Crystal & Symmetry & System & Method & Remark & Calculated VBM–CBM gap [eV] & measured \\
\hline
ScGaSe2Te & #160 & - & DFT (PBEsol) & doubtful: the gap is so narrow that the bands may be crossed or inverted & 0.07 & - \\
monoclinic Cd$_{5}$HgSe$_{6}$ & Cm & -1.2% strain applied along the [100] axis & DFT (PBEsol) & - & 0.24 & - \\
monoclinic Sn$_{8}$S$_{2}$Se$_{5}$Te & Pm & - & rev-vdW-DF2 & - & 0.54 & - \\
BaCrSb2 & I4/mmm & at 2 GPa & optB88-vdW & - & 0.00 & - \\
tetragonal HfO$_{2}$ & - & -2% isotropic strain within the (001) plane & GW (G₀W₀@PBE) & - & 6.17 & unstrained HfO2 (amorphous): band gap 5.7 eV (electron energy loss spectroscopy) \\
trigonal TlGaPAs & P3m1 & +2% strain applied along the [0001] axis & DFT (PBE) & - & 0.00 & - \\
orthorhombic TaNbO$_{4}$ & Cmmm & under 10 GPa & AM05+U & - & 0.00 & - \\
Sr2ZrHfO6 & P4/mmm & - & MS2 & - & 3.75 & - \\
tetragonal CsAgO & I4/mmm & - & r2SCAN+rVV10 & - & 1.77 & - \\
orthorhombic Cu$_{3}$Al & Pmmn & +0.5% isotropic strain within the (010) plane & DFT (PBEsol) & - & 0.00 & - \\
Ge2C3 & R3m & at 6 GPa & GFN1-xTB (tight binding) & - & 0.00 & - \\
ScSbSeSTe & - & 2D form, +2% in-plane biaxial strain & DFT-LDA & - & 1.34 & - \\
PbSiS4 & #115 & - & HSEsol & - & 1.54 & - \\
trigonal AlBP$_{2}$ & P-3m1 & under 1.5 GPa & PBE+D3(BJ) & - & 0.00 & - \\
trigonal MgCd$_{2}$O$_{3}$ & P-3m1 & - & revPBE & - & 0.63 & - \\
Mg2ZnO3 & P3m1 & - & DFT-LDA & - & 1.82 & - \\
hexagonal HgInS$_{2}$ & P6$_{3}$/mmc & - & DFT (PBEsol) & - & 0.00 & - \\
monoclinic In$_{4}$S$_{5}$Se & C2 & -0.5% strain applied along the [100] axis & HSE06@PBE & doubtful: the step to a band edge, which was taken from another method's bands, may not hold here & 1.32 & - \\
orthorhombic ScAlTe$_{2}$H$_{2}$ & Pmm2 & - & DFT-LDA & - & 0.00 & - \\
orthorhombic AgSbS$_{2}$ & Pmmm & - & DFT (PBEsol) & - & 0.00 & AgSbS2 (miargyrite, monoclinic, Cc): band gap 1.72 eV (powder, diffuse reflectance spectroscopy) \\
tetragonal W$_{2}$MoPd$_{3}$Si$_{3}$ & I4mm & - & DFT (PBEsol) & - & 0.00 & - \\
monoclinic CdSnGe$_{2}$O$_{4}$ & Cm & - & r2SCAN+rVV10 & - & 1.21 & - \\
tetragonal RhCuAl$_{4}$ & I422 & +2% strain applied along the [110] axis & LDA (VWN) & - & 0.00 & - \\
Cd2SSe & P3m1 & - & HSE06 hybrid DFT & - & 1.80 & - \\
CsMgF3 & Pm-3m & +3% uniaxial strain along [111], other dimensions held & HSEsol & - & 8.69 & - \\
rhombohedral InGa$_{2}$AlO$_{6}$ & R3 & -0.5% isotropic strain within the (0001) plane & WC & - & 2.49 & - \\
rock-salt LiBr & Fm-3m & - & HSE06@PBE & - & 6.29 & band gap 7.6 eV (rock salt, mostly low-temperature values) \\
La2NiZnO6 & R-3 & - & HSE06 hybrid DFT & - & 2.26 & - \\
tetragonal W$_{2}$N & P4$_{2}$/mnm & - & DFT (PBE) & - & 0.00 & - \\
trigonal Al$_{2}$SeS & P-3m1 & - & HSE06@PBE & - & 1.96 & - \\
orthorhombic Sn$_{2}$BiTaO$_{6}$ & Pmm2 & - & rVV10 & - & 1.50 & - \\
trigonal Hf$_{2}$Nb & P-3m1 & under 4 GPa & DFT (PBE) & - & 0.00 & - \\